Computed values

Zn3Hg5Se4Te4 (Cm, #8) (P1 configuration, 50% heteroatomic pairs) was studied in PET-MAD-S 1.6 (machine-learned potential), where its average volume per atom equals 29.8 Å^3/atom.
LiLaAu2Zn2 (C2/m) was studied in GGA-PBEsol (remark: doubtful: it relaxed to a cell whose proportions differ from the given one's by over 8%), where its frequency of the lowest Γ-point optical mode (negative values denote imaginary frequencies) equals 51.86 cm⁻¹.
Within HSE, HfSn3S7Se (R3m, #160) (-0.8% isotropic strain within the (0001) plane) is found to have an average volume per atom of 23.6 Å^3/atom.
hcp Nb (P63/mmc, #194) was studied in LDA (VWN), where its mean density of states in a window of roughly ±0.2 eV centred on EF equals 1.411 states/eV per atom and its mean magnitude of the group velocity on the Fermi surface equals 4.745 10⁵ m/s.
Within PET-OMat-S (machine-learned potential), Ti8Ru3Ag (P4/mmm, #123) is found to have an enthalpy of formation of -0.39 eV/atom.
RuGa2 (P4/mmm, #123) was studied in PET-MAD-S 1.6 (machine-learned potential), where its Hill-averaged shear modulus GH equals 73.10 GPa, its Young's modulus (Voigt–Reuss–Hill average) equals 182.4 GPa, its highest zone-center phonon frequency of the computed cell equals 308.4 cm⁻¹, its Poisson's ratio (Hill) equals 0.247, its longitudinal wave velocity of the polycrystalline aggregate equals 5.241 km s⁻¹ and its transverse acoustic velocity vT in polycrystalline form equals 3.036 km s⁻¹.
β-PbO ([001] axis strained uniaxially by -0.8%) was studied in PET-OMAD-S+D3(BJ) (machine-learned potential), where its average volume per atom equals 17.6 Å^3/atom. Experiment gives unstrained PbO (Pbcm) a volume of 19.30 Å³/atom (diffraction).
Ge4SSeTe2 (Fmm2, #42) was studied in MS-B86bl (remark: doubtful: it includes the strain energy of another functional's geometry), where its enthalpy of formation equals -0.05 eV/atom.
Cs2CaZn2S4 (C2/m) (on the lattice of Cs2CaCd2S4) was studied in GGA-PBEsol, where its Hill-averaged shear modulus GH equals 13.10 GPa, its Young's modulus (Voigt–Reuss–Hill average) equals 31.94 GPa, its Poisson's ratio (Hill) equals 0.218, its longitudinal wave velocity of the polycrystalline aggregate equals 3.125 km s⁻¹ and its transverse acoustic velocity vT in polycrystalline form equals 1.876 km s⁻¹.
Within SevenNet-0 (machine-learned potential), Ca2ScAsO6 (Fm-3m, #225) is found to have a Hill-averaged shear modulus GH of 74.02 GPa, a Young's modulus (Voigt–Reuss–Hill average) of 194.9 GPa, an elastic constant C11 of 314.8 GPa, an elastic constant C12 of 107.9 GPa, an elastic constant C44 of 59.01 GPa and a Poisson's ratio (Hill) of 0.316.
Cs2Li2RhO4 (Immm, #71) (+2% isotropic strain within the (001) plane) was studied in GGA-PBEsol, where its total magnetic moment per atom equals 0.11 μB/atom.
Within GGA-PBEsol, HfGeO4 (I41/amd, #141) is found to have an elastic constant C13 of 143.2 GPa, an elastic constant C33 of 457.2 GPa, an elastic constant C44 of 90.36 GPa, a Poisson's ratio (Hill) of 0.315, a longitudinal wave velocity of the polycrystalline aggregate of 6.646 km s⁻¹ and a transverse acoustic velocity vT in polycrystalline form of 3.453 km s⁻¹.
IrInF6 (R-3m, #166) was studied in optB88-vdW, where its CBM effective mass equals 1.15 m_e.
Sc4IrAu2Zn (R-3m, #166) (in the unit cell of Sc4IrCu2Zn) was studied in GGA-PBEsol, where its mean density of states in a window of roughly ±0.2 eV centred on EF equals 0.738 states/eV per atom.
Within HSE06+D3, C14H8Hg2I4S6 (P-1, #2) (+1.5% isotropic strain within the (001) plane) is found to have a calculated bandgap of 2.70 eV.
Within HSE, BaAg2SiS3Se (P21, #4) is found to have a crystal density of 4.793 g/cm³, an average nearest-neighbor distance of 2.403 Å, a length of lattice vector a of 6.846 Å, a lattice constant b of 6.837 Å, a length of lattice vector c of 8.236 Å and a lattice parameter β (conventional cell) of 90.53 degrees.
In4Ga2P5As (P3m1, #156) ([1-100] axis strained uniaxially by +3%) was studied in GGA-PBEsol, where its average volume per atom equals 24.4 Å^3/atom.
Within HSE, RuRhNiIr (Cmm2, #35) is found to have a mean density of states in a window of roughly ±0.2 eV centred on EF of 0.866 states/eV per atom and a mean magnitude of the group velocity on the Fermi surface of 5.738 10⁵ m/s.
C3H5NSe2 (P-1, #2) was studied in DD-r2SCANH, where its calculated minimum vertical band gap equals 4.815 eV.
Within GGA-PBEsol, Rh2CoAs (I4/mmm, #139) is found to have a mean density of states in a window of roughly ±0.2 eV centred on EF of 0.620 states/eV per atom, a mean magnitude of the group velocity on the Fermi surface of 3.551 10⁵ m/s, a spin polarization near the Fermi level of -13.41 %, a largest atomic spin magnetic moment of 1.566 μ_B, a MAE (positive for easy axis) of 0.042 meV/atom and a magnetocrystalline anisotropy constant K (K > 0 for an easy axis) of 0.515 MJ/m³.
Within PET-MAD-S 1.6 (machine-learned potential), Mg2Cd2HgTe5 (Cm) is found to have an average volume per atom of 34.6 Å^3/atom.
Within CHGNet 0.3.0 (machine-learned potential), BaAl2NbO6 (I-42m, #121) is found to have an average volume per atom of 11.1 Å^3/atom.
Hf2VS2Se4 (Cm, #8) (+1% isotropic strain within the (001) plane) was studied in rev-vdW-DF2, where its average volume per atom equals 22.5 Å^3/atom.
SiMnSe4 (C2/m, #12) was studied in r²SCAN (remark: doubtful: it includes the strain energy of another functional's geometry), where its enthalpy of formation equals -0.53 eV/atom.